DFT results

When tetragonal Ca6Fe5Ge5O24 (I41/a) is calculated with r2SCAN+U, the calculated bandgap energy is 0.54 eV.
We ran r2SCAN meta-GGA on rhombohedral Zr2Fe3Pd (R-3m) and found that its E_f is -0.25 eV atom⁻¹.
When CaInGe2Te4 (R-3m) is calculated with r2SCAN meta-GGA, the ρ is 5.76 g/cm³, the cohesive energy (E_coh) is 3.18 eV atom⁻¹ and the N(E_F) is 0.366 per eV per atom.
When orthorhombic MgScAlSe4 (Pnma) is calculated with r2SCAN meta-GGA, the calculated direct band gap is 1.99 eV.
When Li2MgGeSe4 (Pmn21) is calculated with r2SCAN+rVV10, the volume is 23.9 Å3/atom.
We ran r2SCAN meta-GGA on monoclinic MgAl2GeP4 (Pc) and found that its calculated bandgap energy is 1.42 eV.
When orthorhombic W2NiRu(110) (Cmcm) (spin-restricted) is calculated with r2SCAN meta-GGA, the electron work function is 4.67 eV.
We ran r2SCAN+rVV10 on orthorhombic RbCuZrTeSe2 (Cmcm) and found that its ρ is 5.28 g/cm³ and its cohesive energy (E_coh) is 4.33 eV atom⁻¹.
We ran r2SCAN meta-GGA on triclinic CsMg4B3N6 (P-1) and found that its ρ is 2.59 g/cm³, its energy relative to competing phases is 23 meV per atom and its cohesive energy (E_coh) is 4.93 eV atom⁻¹.
When monoclinic Pb3Zr2TiO12 (P2/c) is calculated with G₀W₀@r2SCAN, the calculated electronic energy gap E_g in the G0W0 approximation is 1.85 eV.
We ran r2SCAN meta-GGA on KSc12Hf6C8N7Cl6 (P31m) and found that its ρ is 5.65 g/cm³, its energy relative to competing phases is 27 meV per atom, its cohesive energy (E_coh) is 6.46 eV atom⁻¹ and its N(E_F) is 0.08 per eV per atom.
We ran HSE06 hybrid DFT on monoclinic K2B3N4H (P21/c) and found that its calculated bandgap energy is 3.27 eV.
We ran evGW0 on SnO2 (Pbcn) and found that its calculated bandgap energy is 3.69 eV. Measurements on SnO2 (phase not stated) find a band gap of 3.6 eV (macroscopic bulk).
When tetragonal Zn2PCl (P41212) is calculated with HSE06 hybrid DFT, the calculated bandgap energy is 3.08 eV.
We ran r2SCAN meta-GGA on orthorhombic Mn5Rh4Au4Sn (Cmmm) and found that its ρ is 12.12 g/cm³, its energy relative to competing phases is 13 meV per atom, its cohesive energy (E_coh) is 4.34 eV atom⁻¹ and its N(E_F) is 0.28 per eV per atom.
We ran r2SCAN meta-GGA on triclinic BiCuS (P1) and found that its net spin moment is 0.00 μB/atom.
We ran r2SCAN meta-GGA on orthorhombic calcium scandate (CaSc2O4) (Cmcm) and found that its volume is 11.8 Å3/atom. Experimentally, CaSc2O4 (Pnma) has a volume of 11.80 Å³/atom (diffraction).
We ran r2SCAN meta-GGA on the (211) surface of SrCu9Al4 (I4/mcm) and found that its surface formation energy is 1.51 J/m^2.
When tetragonal Pd12ZnSb3 (P4/mmm) is calculated with r2SCAN meta-GGA, the E_f is -0.38 eV atom⁻¹.
We ran r2SCAN meta-GGA on ThMo6As2Te6 (R-3) and found that its E_f is -0.43 eV atom⁻¹.
When the (015) surface of TiW2B4 (Immm) is calculated with r2SCAN meta-GGA, the surface formation energy is 2.64 J/m^2.
When tetragonal BaO2 (I4/mmm) is calculated with r2SCAN meta-GGA, the ρ is 5.64 g/cm³, the energy relative to competing phases is -191 meV per atom and the cohesive energy (E_coh) is 4.64 eV atom⁻¹. When it is measured, the density is 5.43 g/cm³ (tetragonal).
When tetragonal Ti3Rh2Au2 (I4/mmm) is calculated with r2SCAN meta-GGA (remark: the magnetic order is undecided), the net spin moment is 0.22 μB/atom.
We ran r2SCAN meta-GGA on a neutral vanadium vacancy (Vac_{V}) in tetragonal zircon bismuth vanadate (I41/amd) and found that its ΔM_tot per vacancy is 1 μ_B.
We ran r2SCAN meta-GGA on trigonal In2Al2C (P-3m1) and found that its E_f is 0.05 eV atom⁻¹.
When rhombohedral SrCaNCl (R3m) is calculated with r2SCAN+U, scaled to measurement, the E_em(Mn²⁺) from r²SCAN+U is 1.96 eV.
We ran r2SCAN meta-GGA on cubic Nb15MnC16 (Im-3m) and found that its E_f is -0.57 eV atom⁻¹.
When tetragonal LaNi4Sn2 (I4/mcm) is calculated with r2SCAN meta-GGA, the G is 37 GPa and the E-modulus is 101 GPa.
When the (11-26) surface of Pd3B2 (R-3c) is calculated with r2SCAN meta-GGA, the surface formation energy is 1.51 J/m^2.
When monoclinic ScAg3Hg2(001) (C2/m) is calculated with r2SCAN meta-GGA, the r²SCAN adsorption energy of H is 0.15 eV, the DFT-r2SCAN CO adsorption energy is -0.96 eV and the r2SCAN adsorption energy of H relative to that of CO is 1.10 eV.
We ran r2SCAN+U+rVV10 on monoclinic WMoO6 (P21/m) and found that its E_f is -1.98 eV atom⁻¹.
We ran r2SCAN+rVV10 on Ac2MgSiN4 (P3121) and found that its bulk elastic modulus is 136 GPa.